Computed values

KGaPo₂ (I4/mcm) by HSE06 -> calculated Eg (direct) 1.13 eV, calculated band gap including spin-orbit coupling 0.26 eV, calculated spin-orbit-corrected direct band-gap energy 1.11 eV
RbTl₂GeS₃ (C2/m) by HSE06 -> calculated Eg (direct) 2.43 eV, calculated band gap including spin-orbit coupling 2.04 eV, calculated spin-orbit-corrected direct band-gap energy 2.20 eV
LaAs₃O₉ (C222₁) by HSE06 -> calculated Eg (direct) 5.23 eV, calculated band gap including spin-orbit coupling 5.23 eV
K₂Ce(PO₄)₂ (P2₁/c) by HSE06 -> calculated Eg (direct) 3.12 eV, calculated band gap including spin-orbit coupling 2.97 eV, calculated spin-orbit-corrected direct band-gap energy 2.97 eV [experiment: band gap 2.46 eV (optical absorption)]
CaAgCl4 (I41md) by HSE06 -> calculated Eg (direct) 1.72 eV
ordered MnI₀.₅Br₁.₅ (P3̄m1) by HSE06 -> calculated Eg (direct) 3.61 eV, calculated band gap including spin-orbit coupling 3.41 eV
NiMo2Re2S8 (Imm2) by HSE06 -> calculated Eg (direct) 1.65 eV, calculated band gap including spin-orbit coupling 1.57 eV
C14H26Mo2N3NaO17 (P1) by HSE06 -> calculated Eg (direct) 3.69 eV
Cs4PoS (P4/mmm) by HSE06 -> calculated Eg (direct) 2.32 eV, calculated band gap including spin-orbit coupling 1.83 eV, calculated spin-orbit-corrected direct band-gap energy 1.83 eV
CaSn₃Se₄ (Pm) by HSE06 -> calculated Eg (direct) 0.76 eV, calculated band gap including spin-orbit coupling 0.55 eV, calculated spin-orbit-corrected direct band-gap energy 0.67 eV
Cs₄MoF₇ (C2/m) by r2SCAN+U -> calculated Eg (direct) 3.98 eV
TlMnF₄ (C2/c) by HSE06 -> calculated Eg (direct) 3.60 eV, calculated band gap including spin-orbit coupling 3.56 eV
Ba₂ZnTeO₆ (R3̄m) by GW (G₀W₀@r2SCAN) -> calculated Eg (direct) 4.50 eV, VBM quasiparticle weight Z 0.77, quasi-particle pole strength at the conduction band bottom 0.83, calculated spin-orbit-corrected direct band-gap energy 4.50 eV
Ga₂TiF₆ (P3̄m1) by HSE06 -> calculated Eg (direct) 1.29 eV, calculated band gap including spin-orbit coupling 1.23 eV
Ba₂ZnO₃ (C2/c) by GW (G₀W₀@r2SCAN) -> calculated Eg (direct) 5.01 eV, VBM quasiparticle weight Z 0.75, quasi-particle pole strength at the conduction band bottom 0.83, calculated band gap including spin-orbit coupling 4.95 eV, calculated spin-orbit-corrected direct band-gap energy 5.01 eV
Mg₂InSbO₆ (R3) by GW (G₀W₀@r2SCAN) -> calculated Eg (direct) 4.90 eV, VBM quasiparticle weight Z 0.78, quasi-particle pole strength at the conduction band bottom 0.83, calculated band gap including spin-orbit coupling 4.79 eV, calculated spin-orbit-corrected direct band-gap energy 4.90 eV